Calculations on tetragonal Pt8Co (I4/mmm) (at 15 GPa) with DFT-r2SCAN yield a unit-cell edge length c of 3.834 angstrom, a mean nearest-neighbour distance of 2.672 angstrom and a minimum first-shell distance around Co of 2.683 angstrom.
With r2SCAN+rVV10, we obtain for monoclinic Se2S (C2) (+1% (010) biaxial strain, out-of-plane dimension fixed) (remark: doubtful: it relaxed to a cell whose proportions differ from the given one's by over 8%) a calculated band gap of 1.37 eV.
With DFT-r2SCAN, we obtain for tetragonal Zr3Sc (P4/mmm) (at the lattice parameters of YZr3) a resistivity ρ at 300 K of 87.1 μΩ-cm.
With DFT-PBEsol, we obtain for rhombohedral Mo2TiSi2C5 (R3m) a lowest zone-center optical phonon frequency (negative if imaginary) of 51.49 cm⁻¹.
Calculations on trigonal ordered Cd0.5Zn0.5S0.5Se0.5 (P3m1) (under biaxial strain of -1.6% in the (0001) plane) with DFT-r2SCAN yield an energy relative to the unstrained structure of 4.283 meV per atom and an average of the two in-plane principal stresses (tension taken as positive) of -1.816 GPa.
Calculations on hexagonal PtCo3Mo2 (P-6m2) with DFT-HSE06 (remark: doubtful) yield a volume per atom of 13.8 A^3/atom.
Calculations on Ta4WNb (P4/mmm) with DFT-r2SCAN yield a c-axis resistivity–mean free path product of 10.36 10⁻¹⁶ Ω m².
Calculations on hexagonal WC (P-6m2) (under +2.25% shear between [0001] and [11-20]) with MACE-MPA-0 (machine-learned potential) (remark: without LO-TO splitting) yield a top zone-centre optical mode of 620 cm⁻¹.
With DFT-PBEsol, we obtain for tetragonal InScBi2O (P4/mmm) a formation energy of -0.76 eV/atom.
With SevenNet-0 (machine-learned potential), we obtain for orthorhombic Ni2TaTi3 (Fmm2) a lowest zone-center optical phonon frequency (negative if imaginary) of 80.75 cm⁻¹.
Calculations on rhombohedral RhRbSe2 (R-3m) with DFT-PBEsol (remark: without LO-TO splitting) yield a top zone-centre optical mode of 235 cm⁻¹.
Calculations on rhombohedral YCsSSe (R3m) with DFT-r2SCAN yield an average electron effective mass of 0.54 m0.
Calculations on orthorhombic PtRb2Se2 (Immm) with DFT-PBEsol yield a volume per atom of 28.6 A^3/atom.
With DFT (LDA), we obtain for NbIr (P4/mmm) a volume per atom of 15.3 A^3/atom. Measurements on NbIr (P4/mmm) find a volume of 15.66 Å³/atom (diffraction).
With optB88-vdW, we obtain for ScAu4Sn (P6/mmm) an electronic DOS in a window of about ±0.2 eV centered on the Fermi energy of 0.411 states/eV per atom.
With SevenNet-0 (machine-learned potential), we obtain for tetragonal BiSr2Br2 (I4/mmm) a Hill-averaged shear modulus GH of 12.00 GPa, a Young's modulus (Voigt–Reuss–Hill average) of 32.14 GPa, a stiffness matrix element C11 of 52.90 GPa, a stiffness matrix element C12 of 31.77 GPa, a stiffness matrix element C13 of 15.21 GPa and a stiffness matrix element C33 of 69.41 GPa.